Simulation summary

HISS predicts that ScSbO₄ [I4₁/a] (remark: without LO-TO splitting) has a highest optical phonon frequency at Γ of 806 cm-1. DFT (r2SCAN) predicts that ordered Sn₀.₆Si₀.₄ [I4₁/amd] (remark: without LO-TO splitting) has a highest optical phonon frequency at Γ of 385 cm-1. DFT (r2SCAN) gives orthorhombic calcium zirconium oxide [Pnma] (remark: without LO-TO splitting) a highest optical phonon frequency at Γ of 770 cm-1. SevenNet-0+D3(BJ) (machine-learned potential) predicts that CaZnOTe [P6₃mc] (remark: without LO-TO splitting) has a highest optical phonon frequency at Γ of 508 cm-1. DFT (PBEsol) gives CaAl2Si2-type BaMg₂As₂ (remark: without LO-TO splitting) a highest optical phonon frequency at Γ of 266 cm-1. DFT (PBEsol) gives V₄Cr [R-3m] (shear strain of +2.25% between the [11-20] and [0001] directions) (remark: without LO-TO splitting) a highest optical phonon frequency at Γ of 281 cm-1. PET-MAD-S 1.6 (machine-learned potential) predicts that Pb₅HgSe₃Te₃ [P3m1] (remark: without LO-TO splitting) has a highest optical phonon frequency at Γ of 135 cm-1. DFT (PBEsol) predicts that silver tetracyanoborate [P-43m] (uniaxial strain ε = -1% along [001]) (remark: without LO-TO splitting) has a highest optical phonon frequency at Γ of 2270 cm-1. DFT (PBEsol) predicts that Mg₂TiCd [P4/mmm] (remark: not the ground state; without LO-TO splitting) has a highest optical phonon frequency at Γ of 293 cm-1. SevenNet-l3i5 (machine-learned potential) predicts that Hf3CN2 [I4/mmm] (remark: without LO-TO splitting) has a highest optical phonon frequency at Γ of 591 cm-1. DFT (PBEsol) predicts that Cd₂ZrO₄ [Pbam] (using the Ca₂ZrO₄ cell parameters) (remark: without LO-TO splitting) has a highest optical phonon frequency at Γ of 601 cm-1. rVV10 predicts that SO3 [P21/c] (remark: without LO-TO splitting) has a highest optical phonon frequency at Γ of 1429 cm-1. SevenNet-l3i5 (machine-learned potential) predicts that LiAgGa₂S₄ [I-42m] (ε_biax = +2.4% in the (001) plane, all other strains zero) (remark: without LO-TO splitting) has a highest optical phonon frequency at Γ of 340 cm-1. HSE06+D3 gives bismuth selenoiodide [P6₃mc] (remark: without LO-TO splitting) a highest optical phonon frequency at Γ of 181 cm-1. Measurements on BiSeI (Pnma) find a highest zone-centre phonon of 181 cm⁻¹ (film, Raman). SevenNet-l3i5 (machine-learned potential) gives Mg₂PbSiAs₄ [I-4] (remark: without LO-TO splitting) a highest optical phonon frequency at Γ of 350 cm-1. hybrid DFT (HSE06) predicts that Ti2NiAg [P4mm] (remark: without LO-TO splitting) has a highest optical phonon frequency at Γ of 324 cm-1. DFT (r2SCAN) predicts that InAl₂N₃ [P3m1] (remark: without LO-TO splitting) has a highest optical phonon frequency at Γ of 804 cm-1. MACE-MPA-0 (machine-learned potential) gives MgHfZnGa [Pmmm] (under biaxial strain of +1.5% in the (010) plane) (remark: without LO-TO splitting) a highest optical phonon frequency at Γ of 247 cm-1. DFT (r2SCAN) predicts that B2PAs [P-4m2] (at 8 GPa) (remark: without LO-TO splitting) has a highest optical phonon frequency at Γ of 803 cm-1. DFT (r2SCAN) predicts that Y₅Si [C2/m] (remark: without LO-TO splitting) has a highest optical phonon frequency at Γ of 325 cm-1. DFT (PBEsol) predicts that InGa₃AlN₅ [R3m] (remark: without LO-TO splitting) has a highest optical phonon frequency at Γ of 764 cm-1. r²SCAN+D3(BJ) predicts that α-stannous oxide (uniaxial strain ε = -3% along [110]) (remark: without LO-TO splitting) has a highest optical phonon frequency at Γ of 533 cm-1. hybrid DFT (HSE06) gives ScMo₂Al₄ [I4/mmm] (remark: without LO-TO splitting) a highest optical phonon frequency at Γ of 434 cm-1. SOGGA predicts that Hf₃TaC [Pm-3m] (remark: without LO-TO splitting) has a highest optical phonon frequency at Γ of 571 cm-1. PET-OMat-S (machine-learned potential) predicts that Cd₄Zn₂Se₅Te [P3m1] (P = 1.5 GPa) (remark: without LO-TO splitting) has a highest optical phonon frequency at Γ of 215 cm-1. PBEsol+D3 gives CdHgSe2 [Cm] (+1.5% biaxial strain in the (001) plane) (remark: doubtful: this method may have relaxed the cell to another structure than the given one; without LO-TO splitting) a highest optical phonon frequency at Γ of 210 cm-1. DFT (PBEsol) gives VWCuPt [Pmmm] (remark: without LO-TO splitting) a highest optical phonon frequency at Γ of 243 cm-1. DFT (PBEsol) gives wurtzite mercuric selenide (remark: without LO-TO splitting) a highest optical phonon frequency at Γ of 176 cm-1. In experiments on HgSe (F-43m), the highest zone-centre phonon is 133 cm⁻¹ (90 K, Raman scattering). SevenNet-0 (machine-learned potential) gives Zr₄RuPd [P4/mmm] (remark: without LO-TO splitting) a highest optical phonon frequency at Γ of 188 cm-1. PET-OMat-S (machine-learned potential) gives LuSc₂InN₄ [Pmmm] (remark: without LO-TO splitting) a highest optical phonon frequency at Γ of 585 cm-1. SevenNet-l3i5 (machine-learned potential) predicts that CaRuO₄F [C2/m] (remark: without LO-TO splitting) has a highest optical phonon frequency at Γ of 868 cm-1. r²SCAN+D3(BJ) predicts that ScSeF [C2/m] (+2.25% biaxial strain in the (001) plane, other dimensions held) (remark: without LO-TO splitting) has a highest optical phonon frequency at Γ of 365 cm-1.